According to MACE-MPA-0 (machine-learned potential), V₂ZrN₃ (10-10) [P-3m1] (t_film = 7.8 Å) has a γ_surf of 1.58 J m-2.
At the PBEsol level, CdBaSbF (100) [P4/nmm] (t_film = 6.8 Å) shows a calculated band-gap energy of 0.38 eV.
According to PBE, a neutral N self-interstitial in B₂NP [Cm] (relative to the pure elements, supercell of 36 atoms) (remark: doubtful: it includes the strain energy of another functional's geometry) has a ΔE_f of 3.09 eV.
At the PBE level, the (100) surface of HfO2 [P42/nmc] (7.0 Å film) (remark: doubtful: it includes the strain energy of another functional's geometry) shows a γ_surf of 0.97 J m-2.
According to PBE, ScYLa₂O₆ [Pm] has a Θ_D (elastic) of 327.4 K.
According to PBE, rock-salt TiN (110) (t_film = 4.5 Å) has an E_vac − E_F of 3.20 eV. Measurements on TiN (Fm-3m) find a work function of 4.5 eV (approximate value).
At the PBE level, a Ti-for-Nb substitution in D019 Co₃Nb (1-in-6 replacement) (remark: doubtful) shows a c-axis length of 4.164 Å and an atomic volume change ΔΩ/Ω_0 of 0.521 %.
At the PBE+D3(BJ) level, a neutral Se self-interstitial in TiSSe [P3m1] (relative to the pure elements, supercell of 27 atoms) shows a ΔE_f of 2.48 eV.
At the r2SCAN level, P substituting for Si (site 5 of 6) in NbSi6C7 [R3m] (16.7% P) shows a density of states within about 0.4 eV of the Fermi energy of 0.190 states/eV per atom.
According to LDA, a Ta-for-Hf substitution in SnNbHfS₆ [P3m1] (1-in-4 replacement) has a density of states within about 0.4 eV of the Fermi energy of 0.310 states/eV per atom.
According to HSE06@PBE, a film with its surfaces parallel to the (100) planes of SnSiO₄ (thickness: approx. 9 Å, indexing: ordered cell) has an electron affinity of 5.19 eV.
According to PBE, a (001) film of AuSn4 (about 10 Å thick, with Sb for the outermost Sn) has an E_vac − E_F of 4.16 eV.
According to PBE, a neutral Mo-on-S antisite in a sheet of MoS2 (36-atom cell) (remark: doubtful) has an electron affinity of 4.44 eV.
At the optB88-vdW level, SrBaO₂ (110) [P4/mmm] (t_film = 5.4 Å) shows an ionization potential of 3.16 eV.
According to PBE, AlCd₂Pd [Pm] (remark: doubtful: it includes the strain energy of another functional's geometry) has an E_form of -0.25 eV atom⁻¹.
At the SevenNet-l3i5 (machine-learned potential) level, a neutral missing In atom (site 2 of 2) in defect chalcopyrite In₂ZnTe₄ (relative to the pure elements, supercell of 35 atoms) shows a ΔE_f of 1.74 eV.
At the PBEsol level, Pd₂TeSe₃ [P2₁] shows a frequency of the lowest Γ-point optical mode (negative values denote imaginary frequencies) of 60.99 cm⁻¹.
At the PBEsol level, PdPtRb₄C₄ (11-20) [P-3m1] (t_film = 8.0 Å) shows an ionization potential of 2.59 eV.
At the PBE level, CoIrYSi₂ (100) [I-4m2] (t_film = 9.9 Å) shows a density of states within about 0.2 eV of the Fermi energy of 0.671 states/eV per atom.
According to PBEsol, PtZn (001) [P2₁3] (t_film = 9.7 Å) has an E_vac − E_F of 4.96 eV.
According to rev-vdW-DF2, a neutral H interstitial in ScZn12 [C2/m] (26-atom cell) has a density of states within about 0.4 eV of the Fermi energy of 0.217 states/eV per atom.
According to BLYP, NbN (110) [I4₁md] (t_film = 5.1 Å) (remark: doubtful: it includes the strain energy of another functional's geometry) has a γ_surf of 2.21 J m-2.
According to HSE06@PBE, Pb2SSe [R-3m] has a calculated band-gap energy of 0.81 eV. Measurements on PbS0.5Se0.5 (alloy, Fm-3m) find a band gap of 0.33 eV (300 K).
At the PBE level, Ba2RuNbO6 [P4/mmm] shows a lattice parameter a of 4.099 Å and a c-axis length of 8.095 Å.
According to LAK, Si substituting for As in rock-salt AlAs [Fm-3m] (1 in 27) (remark: doubtful) has a density of states within about 0.4 eV of the Fermi energy of 0.286 states/eV per atom.
According to PBE, RuWN (100) [P4/nmm] (t_film = 5.7 Å) (remark: doubtful: the cells may differ in a second way, such as a distortion that only some of them made, so their differences needn't come from the stated change) has an E_vac − E_F of 4.97 eV.
According to rev-vdW-DF2, the (11-20) surface of MoSiC2 [P63mc] (4.7 Å film) has a density of states within about 0.2 eV of the Fermi energy of 0.330 states/eV per atom.
At the LDA level, a neutral Al vacancy in Mg2AlIn [P2/m] (32-atom cell) shows a density of states within about 0.4 eV of the Fermi energy of 0.391 states/eV per atom.
According to HSE06, MoSnS₄ [P-6m2] (+2.4% biaxial strain in the (0001) plane) has a calculated HOMO-LUMO energy gap ΔE_HL of 0.175 eV.
At the r2SCAN+D4 level, rock-salt MgO (110) (t_film = 7.5 Å) shows an ionization potential of 4.78 eV. Measurements on MgO (Fm-3m) find an ionisation energy of 9.1 eV (UPS).
According to PBEsol, PbSnGe₂Si₂ [Cm] has a calculated band-gap energy of 0.00 eV.
At the PET-MAD-S 1.6 (machine-learned potential) level, a Sn-for-In substitution in InSc₂N₃ [P-3m1] (1-in-8 replacement) shows an energy of substitution of 0.20 eV.